Calculations on chromium diarsenide (100) in No. 12 (11.5 Å film) with r2SCAN (remark: doubtful: it includes the strain energy of another functional's geometry) yield a surface energy of 0.6 J/m2.

With rMS-RPBEl, we obtain for the neutral Al vacancy (V_Al) in Al3MnBa in No. 221 (40-atom cell, from the pure elements) (remark: doubtful: it includes the strain energy of another functional's geometry) a formation energy of 2.1 eV.

With HSE06, we obtain for Cr4TaSc in No. 216 a density of states within about 0.4 eV of the Fermi level of 0.395 states/eV per atom.

With vdW-DF-cx, we obtain for Al10InZn in No. 12 (remark: doubtful: it includes the strain energy of another functional's geometry) an energy of mixing from ZnAl5 and InAl5 in the Cmmm structure of 10.46 meV/atom.

Calculations on Cu5AgNi2 in No. 25 with SevenNet-0 (machine-learned potential) yield a lowest optical phonon at the zone centre (negative if imaginary) of 53.41 cm⁻¹.

With rVV10, we obtain for the (11-20) surface of LiSrP in P63/mmc (6.5 Å film) an ionization potential of 3.7 eV.

With r2SCAN, we obtain for the (100) surface of RuAsSe in P21 (11.2 Å film) a calculated band gap of 0.2 eV.

With r2SCAN, we obtain for a neutral Si-on-Pd antisite (11-fold site) in SrPd6Si4 in P-6m2 (33-atom cell, from the pure elements) a formation energy of 2.5 eV.

With PBEsol, we obtain for cesium lead tribromide (100) in No. 63 (6.7 Å film) an electron affinity of 2.8 eV.

With r2SCAN, we obtain for InTi8 (001) in No. 139 (7.8 Å film) a mean distance to the nearest neighbour of 2.756 Å, a distance between the film's outermost nuclei of 6.276 Å and a shortest distance between two atoms of 2.693 Å.

With EV93, we obtain for neutral antisite Ga on the Al sublattice (Ga_Al) in AlGaCu4TiSc in No. 123 (32-atom cell) a density of states within about 0.4 eV of the Fermi level of 0.318 states/eV per atom.

With HSE06, we obtain for Cd substituting for Ga in CaMg5Ga2 in Immm (1 in 6) a density of states within about 0.4 eV of the Fermi level of 0.273 states/eV per atom.

Calculations on a sheet of Hf2TiSnS8 in C2/m (1 layer) with r2SCAN+D3(BJ) yield an ionization potential of 6.7 eV.

Calculations on a Sn dopant on a Pb site (Sn_Pb) in PbNiF6 in No. 148 (1 in 4) with r2SCAN yield a lattice constant a of 5.098 Å, a lattice constant c of 14.11 Å, a mean distance from the doped site to its 6 nearest neighbours of 1.981 Å and a change in volume per atom of -0.889 %.

Experimentally, ScVO4 (I41/amd) has a bulk modulus of 178 GPa (zircon, 300 K, high-pressure powder XRD). Calculations on zircon scandium orthovanadate with HSE06 yield a bulk modulus of 164 GPa.

With SevenNet-l3i5+D3(BJ) (machine-learned potential), we obtain for LiNa3C2O6 in No. 187 a highest zone-centre vibration of the computed cell of 1438 cm⁻¹.

Calculations on Sn4Ag (101) in No. 125 (6.6 Å film) with HSE06 (remark: doubtful: it includes the strain energy of another functional's geometry) yield a surface energy of 0.4 J/m2.

Calculations on a neutral Sn-on-Sb antisite in La4SnSb2 in I-42d (28-atom cell, from the pure elements) with BEEF-vdW (remark: doubtful: it includes the strain energy of another functional's geometry) yield a formation energy of 0.8 eV.

Calculations on the (001) surface of Hf4AuS8 in F-43m (10.4 Å film) with r2SCAN (remark: doubtful: it includes the strain energy of another functional's geometry) yield a surface energy of 0.4 J/m2.

With SevenNet-l3i5 (machine-learned potential), we obtain for an O dopant on a F site (O_F) (site 2 of 2) in ZnSr2Te2F2 in No. 115 (1 in 8) a substitution energy of 1.8 eV.

With r2SCAN, we obtain for the (110) surface of RuIrCuAl in P4mm (10.1 Å film) a calculated band gap of 0.0 eV.

Calculations on a Cu dopant on a Pt site (Cu_Pt) in AuPtCa2 in No. 38 (1 in 6) with HSE06 yield a substitution energy of 1.4 eV.

With r2SCAN, we obtain for the neutral Ti vacancy (V_Ti) in Ni9TiSb2 in No. 123 (48-atom cell) (remark: doubtful: the average over energy may be far from the value at the Fermi level itself, and can even change the other way) a density of states within about 0.4 eV of the Fermi level of 0.689 states/eV per atom.

With HSE03, we obtain for ZrIrCu in Cmcm a density of states within about 0.2 eV of the Fermi level of 0.496 states/eV per atom.